Simulation summary

hcp Ru [P63/mmc] by RPBE → lowest optical-branch frequency at the BZ center (negative for an imaginary mode) 186.6 cm-1
fluorite F2Mg by PET-MAD-S 1.6 (machine-learned potential) → atomic volume 9.9 Å^3/atom [experimental value: F2Mg (P42/mnm): volume 10.87 Å³/atom (diffraction)]
LaAl2Ge2 [P-3m1], +1.5% biaxial strain in the (0001) plane by DFT-PBE (remark: without LO-TO splitting) → highest Γ-point phonon frequency 266 cm-1
wurtzite CdSe [P63mc], +2.4% biaxial strain in the (0001) plane by DFT-PBE → lowest optical-branch frequency at the BZ center (negative for an imaginary mode) 37.39 cm-1
Sc2SeTe2, atomically thin sheet by DFT-HSE06 → calculated band gap 0.75 eV
NaLiMnO3 [Fdd2] by DFT-r2SCAN → highest spin moment of any atom 2.950 Bohr magnetons
Al3As2GaSb2 [#42], +0.8% (001) biaxial strain by DFT-PBE → atomic volume 27.0 Å^3/atom
ordered GeS0.5Te0.5 [#6], +1.5% shear deformation between [001] and [010] by CHGNet 0.3.0 (machine-learned potential) → lowest optical-branch frequency at the BZ center (negative for an imaginary mode) 38.96 cm-1